## Pd3Pb2Se2 (R-3m)
r2SCAN meta-GGA results
crystallographic density Dx: 9.695 g/cm3
average nearest-neighbor distance ⟨dNN⟩: 2.616 Å
cell parameter a: 6.014 Å
cell length c: 14.63 Å
mean Pd-site bond distance (CN = 2): 2.463 Å
experimental value: a = 5.893, c = 14.621 Å (diffraction); Pd3Pb2Se2 (phase not stated): density 10.131 g/cm³ (X-ray density)

## HfGe2SiO8 (P3), +2.4% biaxial strain in the (0001) plane, other dimensions held
DFT (PBE) results
average nearest-neighbor distance ⟨dNN⟩: 1.718 Å
smallest first-neighbour distance of germanium: 1.739 Å
maximum distance from Ge to its first-shell neighbors: 1.774 Å